When MnAuF₆ [R3̄] is calculated with DFT-LDA, the calculated energy band gap is 0.00 eV.

When Zr₂VIn [P4/mmm] is calculated with HSE, the calculated energy band gap is 0.00 eV.

When V₅TaIr₂ [P4̄m2] is calculated with r²SCAN, the calculated energy band gap is 0.00 eV.

We ran r²SCAN+D3(BJ) on Zr₂N [P3̄1m] and found that its calculated energy band gap is 0.00 eV.

We ran HISS on P₄SeTe₅ [C2/m] and found that its calculated energy band gap is 0.00 eV.

We ran HSE on Ti₂NbZn₃ [P4/mmm] and found that its calculated energy band gap is 0.00 eV.

We ran HSE on BiTaS₄ [I4₁/a] and found that its calculated energy band gap is 1.61 eV.

We ran HISS on SrCdAsI [R3̄m] and found that its calculated energy band gap is 1.74 eV.

When In₃BN₂P₂ [P4̄m2] is calculated with r²SCAN-L, the calculated energy band gap is 0.00 eV.

We ran HSE on Pb₆SiO₈ [F4̄3m] and found that its calculated energy band gap is 3.20 eV.

We ran HSE on Al3InPAsSb2 [Amm2] (on the lattice of Al3GaPAsSb2) and found that its calculated energy band gap is 1.21 eV.

In experiments on ZnTiO3 (R-3), the band gap is 3.1 eV. When ilmenite-type ZnTiO3 [R-3] is calculated with r²SCAN+D3(BJ)-ATM, the calculated energy band gap is 3.48 eV.

When HPbSeCl [C2/m] (+3% (001) biaxial strain, out-of-plane dimension fixed) is calculated with DFT-LDA, the calculated energy band gap is 1.54 eV.

We ran SCAN+rVV10 on Ba2AgAuO4 [C2/m] and found that its calculated energy band gap is 1.47 eV.

When BaCd2P2 (P-3m1) is measured, the band gap is 1.46 eV (powder, photoluminescence). We ran DSH on BaCd2P2 [P-3m1] and found that its calculated energy band gap is 1.35 eV.

When Cd2Al2O5 [Ima2] (on the lattice of Ca2Al2O5) is calculated with HSE, the calculated energy band gap is 2.36 eV.

We ran MS-B86bl on Ta₃W [Cmcm] and found that its calculated energy band gap is 0.00 eV.

We ran HSEsol on Ti₂Pt₃ [C2/m] and found that its calculated energy band gap is 0.00 eV.

When CaPd2Sb [R-3m] is calculated with LDA+SOC, the calculated energy band gap is 0.00 eV.

We ran v2-sregTM on In₄N₃As [Pm] (same cell size and shape as In₄N₃P) and found that its calculated energy band gap is 0.00 eV.

We ran HSE on Rh5Zn [P4/mmm] (+0.8% biaxial strain in the (001) plane) and found that its calculated energy band gap is 0.00 eV.

We ran rVV10 on BaPbI [R3̄m] and found that its calculated energy band gap is 0.00 eV.

When HfAuZnIn [F-43m] is calculated with GGA-PBEsol, the calculated energy band gap is 0.00 eV.

When ZnNbPt₂ [P4/mmm] is calculated with LAK, the calculated energy band gap is 0.00 eV.